Calculated properties

Formula & Space group & System & Functional & Remark & Result & lab value \\
\hline
Ag1 In1 Y2 Zn8 & Pmmm & - & DFT-PBE & - & density 6.860 g/cm³; mean distance to the nearest neighbour 2.689 Å; lattice constant a 4.390 Å; lattice constant b 6.642 Å; lattice constant c 7.668 Å; mean distance from the Ag site to its 14 nearest neighbours 3.003 Å & - \\
Ag2 Au1 Cl3 & P-3m1 & - & DFT-PBEsol & doubtful & density of states within about 0.2 eV of the Fermi level 0.043 states/eV per atom & - \\
Ge3 N8 Zr3 & R3 & (0001) plane strained biaxially by -1% & DFT-PBEsol & - & calculated smallest direct gap 2.395 eV & - \\
Ag1 Cu1 In1 Sn1 & P3m1 & (10-10) plane strained biaxially by +2% & DFT (LDA) & - & density of states within about 0.2 eV of the Fermi level 0.369 states/eV per atom; mean Fermi velocity 9.724 10⁵ m/s; energy relative to the unstrained cell 5.537 meV/atom; mean in-plane stress, positive in tension 2.404 GPa & - \\
KNbO3 & Amm2 & started as Pm & GW (G0W0@PBE) & - & calculated smallest direct gap 4.457 eV & - \\
Te1 Zn1 & - & - & DFT-PBE & - & density 5.427 g/cm³; mean distance to the nearest neighbour 2.677 Å; lattice constant a 6.181 Å; mean distance from the Zn site to its 4 nearest neighbours 2.677 Å & density = 5.641 g/cm³ (sphalerite type, 298 K, X-ray diffraction), a = 6.101 Å \\
ordered In$_{0.75}$Al$_{0.25}$P & Pm & in the unit cell of In$_{3}$AlAs$_{4}$ & LAK & - & hole mass (harmonic mean over directions) 0.231 m_e & - \\
Sc1 Si4 Zr3 & Imm2 & (001) plane strained biaxially by +1% & MACE-MPA-0 (machine-learned potential) & - & volume 17.9 Å³/atom & - \\
V2TaNbO8 & Immm & spins ferromagnetic & DFT-PBE & - & lattice constant a 6.041 Å; lattice constant b 6.619 Å; lattice constant c 6.733 Å; density 6.214 g/cm³; mean distance to the nearest neighbour 2.000 Å & - \\
As1 Bi3 Se1 Te5 & Cm & - & DFT (r2SCAN) & - & volume 33.4 Å³/atom & - \\
Nb1 W3 & Cmmm & - & PW91 & - & density of states within about 0.2 eV of the Fermi level 0.418 states/eV per atom & - \\
beta-quartz GeO$_{2}$ & P6$_{2}$22 & - & PET-MAD-S 1.6+D3(BJ) (machine-learned potential) & - & volume 16.3 Å³/atom & GeO2 (P42/mnm): volume = 9.26 Å³/atom (diffraction) \\
wurtzite InP & P6$_{3}$mc & - & GFN1-xTB (tight binding) & - & volume 26.7 Å³/atom & InP (F-43m): volume = 25.27 Å³/atom (diffraction) \\
N2 O1 Ti2 & Cmc2$_{1}$ & under biaxial strain of -3% in the (100) plane, other dimensions fixed & DFT (r2SCAN) & - & calculated smallest direct gap 2.628 eV & - \\
B2 MgY & Pm-3m & - & DFT (r2SCAN) & - & density of states within about 0.2 eV of the Fermi level 1.136 states/eV per atom; mean Fermi velocity 3.570 10⁵ m/s & - \\
Ba1 O6 Ru1 Sr1 Ti1 & P4mm & (110) plane strained biaxially by -1.5% & DFT-PBE & - & lattice constant a 3.963 Å; lattice constant c 7.923 Å; density 6.272 g/cm³; mean distance to the nearest neighbour 2.121 Å; shortest distance from O to its first shell of neighbours 1.900 Å; longest distance from O to its first shell of neighbours 2.035 Å & - \\
CrFeCl3Br3 & R3 & - & MACE-MPA-0 (machine-learned potential) & doubtful: it includes the strain energy of another functional's geometry & energy of formation -0.88 eV/atom & - \\
half-Heusler LuNiBi & - & in the unit cell of MgNiBi & PW91 & doubtful: the gap is so narrow that the bands may be crossed or inverted & calculated band gap 0.11 eV & - \\
SnSi2C3 & P3m1 & -3% biaxial strain in the (0001) plane & DFT-PBE & - & energy relative to the unstrained cell 31.55 meV/atom; mean in-plane stress, positive in tension -13.90 GPa & - \\
Cu1 Rh1 & Pmma & - & PBE+D2 & - & net moment 0.28 μB/atom & - \\
Fe1 Sn1 & P6/mmm & in the unit cell of FeGe & DFT-PBEsol & - & calculated band gap 0.00 eV & - \\
ordered Sn$_{0.125}$Si$_{0.375}$Ge$_{0.5}$ & Amm2 & 3 GPa & GFN1-xTB (tight binding) & - & calculated band gap 0.00 eV & - \\
Hf1 N3 Nb1 Ti1 & I4mm & - & LAK & doubtful: it includes the strain energy of another functional's geometry & energy of formation -1.59 eV/atom & - \\
Br2 F1 Na1 & P4/mmm & 0.5 GPa & r2SCAN+D4 & - & volume 22.9 Å³/atom & - \\
ZrNb2IrSi4 & Pm & - & PET-OMat-S (machine-learned potential) & - & shear modulus (Hill average) 64.32 GPa; Young's modulus (Hill average) 171.4 GPa; Poisson's ratio (Hill average) 0.333; longitudinal speed of sound in a polycrystal 5.776 km/s; transverse speed of sound in a polycrystal 2.892 km/s; elastic Debye temperature 385.7 K & - \\
CdZnO2 & P3m1 & -2% uniaxial strain along [0001] & DFT-PBEsol & - & energy relative to the unstrained cell 1.878 meV/atom; uniaxial stress, positive in tension -2.026 GPa & - \\
MgZn3Te4 & P63mc & - & HSE06@PBE & - & calculated smallest direct gap 2.305 eV & MgZn3Te4 (alloy, F-43m): band gap = 2.4 eV (UV-vis-NIR transmittance) \\
In2PAs & P-4m2 & - & RPBE & - & volume 28.7 Å³/atom & - \\
C1 Cr2 & P-3m1 & - & DFT-PBEsol & - & lowest optical phonon at the zone centre (negative if imaginary) 270.9 cm⁻¹ & - \\
rock-salt LiH & - & [111] axis strained uniaxially by -1% & DFT-PBE & - & mean electronic relative permittivity 4.404; lowest optical phonon at the zone centre (negative if imaginary) 596.5 cm⁻¹ & unstrained LiH (Fm-3m): electronic permittivity = 3.61 \\
CoF3 & R-3c & - & DFT (r2SCAN) & - & volume 11.6 Å³/atom & volume = 12.09 Å³/atom (diffraction) \\
Al1 S1 & - & 2D sheet & DFT (r2SCAN) & - & electron affinity 3.88 eV & - \\